{"compound": "half-Heusler LuNiSb", "space_group": "F-43m", "method": "MS2", "atomic volume [Å³ per atom]": 19, "measured": "volume = 20.04 Å³/atom (diffraction)"}
{"compound": "BaPdSn2", "space_group": "Cmcm", "method": "r2SCAN", "ΔEf [eV atom⁻¹]": -0.8}